Simulation summary

yttrium scandium indium nitride Y2ScInN4 [P2/m, monoclinic]
functional: PET-OMat-S (machine-learned potential)
bulk modulus: 165 GPa

SiSn [F-43m], -1% uniaxial strain along [111]
functional: PBE
lattice constant a: 6.056 Å
density: 4.391 g/cm³
mean distance to the nearest neighbour: 2.613 Å
shortest distance from Si to its first shell of neighbours: 2.613 Å
longest distance from Si to its first shell of neighbours: 2.625 Å
mean transverse strain: 0.181 %

barium tantalum oxide BaTaO3 [Pm-3m, cubic]
functional: r2SCAN
volume: 13.8 Å³ per atom

Mo4S2Se3Te3 [P3m1, trigonal]
functional: rVV10
shear modulus (Hill average): 28.29 GPa
Young's modulus (Hill average): 70.63 GPa
elastic constant C11: 139.8 GPa
elastic constant C12: 41.80 GPa
elastic constant C13: 14.32 GPa
elastic constant C33: 54.62 GPa

W2Mo [Fmmm], +1.5% uniaxial strain along [010]
functional: r2SCAN
longest distance from W to its first shell of neighbours: 2.766 Å
mean transverse strain: -0.400 %

tungsten telluride WTe2, isolated sheet, uniaxial ε = +3% along the shortest lattice translation
functional: PBEsol
mean distance to the nearest neighbour: 2.707 Å
height between the outermost atoms: 3.591 Å
shortest distance from W to its first shell of neighbours: 2.707 Å
longest distance from W to its first shell of neighbours: 2.727 Å
transverse strain in the plane: -0.524 %

vanadium tungsten carbide VW4C5 [P-6m2, hexagonal]
functional: PBEsol
formation energy: -0.22 eV per atom

InAl3P3As [Pmm2, orthorhombic]
functional: r2SCAN
remark: doubtful: it includes the strain energy of another functional's geometry
formation energy: -0.61 eV per atom

yttrium palladium indium germanide Y2PdInGe4 [P4/mmm, tetragonal], lattice parameters set to Y2PdInSn4 values
functional: PBEsol
mean distance to the nearest neighbour: 3.098 Å
mean distance from the Ge site to its 12 nearest neighbours: 3.186 Å

Cd3Zn2S3Se2 [Cm], +1.5% uniaxial strain along [001]
functional: PBEsol
mean electron effective mass: 0.10 electron masses

barium titanium vanadium sulfide Ba2TiVS6 [P-3m1, trigonal], (0001) biaxial strain, ε = -1%
functional: r2SCAN
net magnetic moment: 0.06 μB per atom

Al7InN4P4 [Cm, monoclinic], (010) biaxial strain, ε∥ = +3%, ε⊥ = 0
functional: PBE
energy relative to the unstrained cell: 23.16 meV/atom
mean in-plane stress, positive in tension: 7.549 GPa

InAl2As3 [Cm], on the lattice of InAl2P3
functional: PBE
remark: doubtful
mean electron effective mass: 0.31 electron masses

hafnium tantalum oxide HfTa3O8 [P4/mmm, tetragonal]
functional: SevenNet-0 (machine-learned potential)
volume: 10.6 Å³ per atom

strontium cobalt phosphide SrCo2P2 [I4/mmm, tetragonal], uniaxial [001] strain of +1.6%, laterally clamped
functional: PBE
density of states within about 0.2 eV of the Fermi level: 0.710 states/eV per atom
spin polarisation near the Fermi level: 33.08 %
largest spin moment on one atom: 0.326 μB

strontium magnesium manganese fluoride Sr2Mg2MnF10 [C2/m, monoclinic]
functional: PBE+U
volume: 13.3 Å³ per atom

BaSrRu2O6 [Imm2], +1% biaxial strain in the (001) plane
functional: HSE06
largest spin moment on one atom: 1.120 μB

MgIn2O4 [Imma]
functional: HSE06@PBE
computed band gap: 2.91 eV

ordered Sn0.5Ge0.5Te [R-3m, rhombohedral], (0001) biaxial strain, ε∥ = +3.6%, ε⊥ = 0
functional: LDA
lowest optical phonon at the zone centre (negative if imaginary): -77.59 cm⁻¹

NaIO2Br2 [Cmcm]
functional: LDA
hole mass (harmonic mean over directions): 1.831 m_e

TaMo3S8 [P-6m2], +1.5% uniaxial strain along [0001]
functional: PBE+D3(BJ)
density of states within about 0.4 eV of the Fermi level: 0.173 states/eV per atom
energy relative to the unstrained cell: 0.718 meV/atom
uniaxial stress, positive in tension: 0.852 GPa

SiO2 [Pna21, orthorhombic]
functional: PBE
volume: 15.5 Å³ per atom
measured: SiO2 (P3121): volume = 12.58 Å³/atom (diffraction)

ScGaAlInO6 [R3, rhombohedral], uniaxial strain ∥ [0001]: +1.5%
functional: LDA
mean transverse strain: -0.360 %

intermetallic BaMnSn2 [I4/mmm, tetragonal]
functional: BLYP
net magnetic moment: 0.00 μB per atom